{"formula": "SrO2", "sg": "I4/mmm, no. 139", "xc": "rev-vdW-DF2", "mean atomic volume [Å³/atom]": 14.0, "lab value": "volume 13.76 Å³/atom (diffraction)"}
{"formula": "AuAlTe2", "sg": "I-42d, no. 122", "xc": "HSE06+D3", "enthalpy of formation [eV/atom]": -0.29}
{"formula": "CO2", "sg": "P4_2/mnm, no. 136", "xc": "r²SCAN", "mean atomic volume [Å³/atom]": 14.7, "lab value": "CO2 (Pa-3): volume 14.82 Å³/atom (150 K, diffraction)"}
{"formula": "IrSi3As3", "sg": "P1", "xc": "r²SCAN", "magnetization M [Bohr magnetons per atom]": 0.00}
{"formula": "Mo3C2", "sg": "Pmn2_1, no. 31", "xc": "r2SCAN with the coupling to phonons", "electronic specific heat coefficient γ calculated with r2SCAN [mJ/(mol K²)]": 10.67}
{"formula": "CdSb2I2", "sg": "R-3m, no. 166", "xc": "r2SCAN+D4", "bulk modulus B [GPa]": 18}
{"formula": "Si2BP(100) surface", "sg": "I-42d, no. 122", "xc": "r²SCAN", "specific surface energy [J m-2]": 1.73}
{"formula": "ZnGa6SiAs8(110) surface", "sg": "F-43m, no. 216", "xc": "r²SCAN", "specific surface energy [J m-2]": 0.68}
{"formula": "CdSnP8", "sg": "P-1", "case": "(-111) surface", "xc": "r²SCAN", "work function [eV]": 5.02}
{"formula": "PbPo", "sg": "P6_3/mmc, no. 194", "xc": "r2SCAN+rVV10", "bulk modulus B [GPa]": 41}
{"formula": "CuHg2AlTe4", "sg": "I-42m, no. 121", "xc": "r²SCAN", "D_calc [g/cm^3]": 6.68, "energy above the convex hull of competing phases [meV per atom]": 9, "cohesive energy (E_coh) [eV/atom]": 2.49}
{"formula": "LaTiO2N(130) surface", "sg": "I2_12_12_1, no. 24", "xc": "r²SCAN", "ionization potential (IP) [eV]": 4.72}
{"formula": "CuTi2O5", "sg": "C2/c, no. 15", "xc": "Boltzmann equation in r2SCAN+U", "proportion of κ_lat due to intermode phonon tunnelling at room temperature (Boltzmann transport, r²SCAN+U) [%]": 15.25, "mean relative phonon linewidth at room temperature (BTE, r2SCAN+U) [%]": 2.97}
{"formula": "YScH", "sg": "P6_3/mmc, no. 194", "xc": "r²SCAN", "mean atomic volume [Å³/atom]": 20.2}
{"formula": "V2Os7C", "sg": "P-6m2, no. 187", "xc": "HSE06", "calculated bandgap energy [eV]": 0.00}
{"formula": "Tl2PdAs2Se5", "sg": "C2/c, no. 15", "xc": "r2SCAN+rVV10", "bulk modulus B [GPa]": 29}